Computed values

GGA-PBEsol predicts that Ga3AlAs2Sb2 (space group Pmm2) has an average volume per atom of 25.6 Å3/atom.
AM05 predicts that Ir7Rh2 (space group P-31m) has an average volume per atom of 13.9 Å3/atom.
GGA-PBEsol predicts that Au<sub>3</sub>NbSe<sub>3</sub>Te (space group R3m) has an average volume per atom of 27.5 Å3/atom.
r²SCAN predicts that Ca<sub>4</sub>N<sub>4</sub>SSe (space group C2) has an average volume per atom of 18.1 Å3/atom.
GGA-PBEsol predicts that GaIn<sub>3</sub>PSb<sub>3</sub> (space group Pm) has an average volume per atom of 30.7 Å3/atom.
HSE gives CGa<sub>2</sub>Ti<sub>6</sub> (space group P4/mmm) an average volume per atom of 15.0 Å3/atom.
r²SCAN gives AuCaP (space group Cmcm) an average volume per atom of 20.8 Å3/atom. Experimentally, AuCaP (P63/mmc) has a volume of 20.47 Å³/atom (diffraction).
HISS predicts that C<sub>6</sub>NbTi<sub>5</sub> (space group P-3m1) (uniaxially strained by +1.5% along [0001]) has an average volume per atom of 10.2 Å3/atom.
HSE predicts that CuSbN2 (space group I-42d) has an average volume per atom of 13.4 Å3/atom.
GGA-PBEsol gives GeMg<sub>2</sub>O<sub>6</sub>Sn (space group C2/m) an average volume per atom of 10.1 Å3/atom.
GGA-PBEsol predicts that CaF<sub>6</sub>Mn (space group R-3) (remark: doubtful: two programs disagree under PBEsol) has an average volume per atom of 14.8 Å3/atom.
BLYP gives AsB<sub>4</sub>N<sub>3</sub> (space group P3m1) an average volume per atom of 8.0 Å3/atom.
MS-B86bl predicts that AsRhSe (space group P2<sub>1</sub>3) has an average volume per atom of 17.6 Å3/atom.
r²SCAN-L gives B<sub>4</sub>Ni<sub>5</sub>RhSc<sub>2</sub> (space group Cmmm) an average volume per atom of 10.8 Å3/atom.
GGA-PBEsol gives Ga<sub>2</sub>N<sub>2</sub>V<sub>5</sub>Zr (space group Amm2) an average volume per atom of 12.4 Å3/atom.
PET-OMAD-S (machine-learned potential) gives SiTaZr (space group P4/nmm) an average volume per atom of 17.8 Å3/atom.
GGA-PBEsol gives CaGa2O4 (space group Cmcm) an average volume per atom of 10.3 Å3/atom. As measured, CaGa2O4 (P21/c) has a volume of 13.29 Å³/atom (diffraction).
PET-OMat-S (machine-learned potential) predicts that AgCuY (space group Cmcm) has an average volume per atom of 20.0 Å3/atom.
PET-OMat-S (machine-learned potential) gives Pd<sub>3</sub>Ti<sub>5</sub> (space group P4/mmm) an average volume per atom of 16.1 Å3/atom.
SCAN+rVV10 predicts that AgPSr (space group P6<sub>3</sub>/mmc) has an average volume per atom of 22.9 Å3/atom. As measured, it has a volume of 23.09 Å³/atom (diffraction).
LDA gives AlNbO<sub>4</sub> (space group P2/c) an average volume per atom of 9.7 Å3/atom.
r²SCAN predicts that Al<sub>2</sub>Ga<sub>3</sub>P<sub>2</sub>Sb<sub>3</sub> (space group R3m) (+0.5% (0001) biaxial strain) has an average volume per atom of 25.5 Å3/atom.
GGA-PBEsol gives Tl2HfBr2I4 (space group C2/m) an average volume per atom of 36.0 Å3/atom.
r²SCAN predicts that IrNaS<sub>2</sub> (space group R-3m) has an average volume per atom of 17.8 Å3/atom.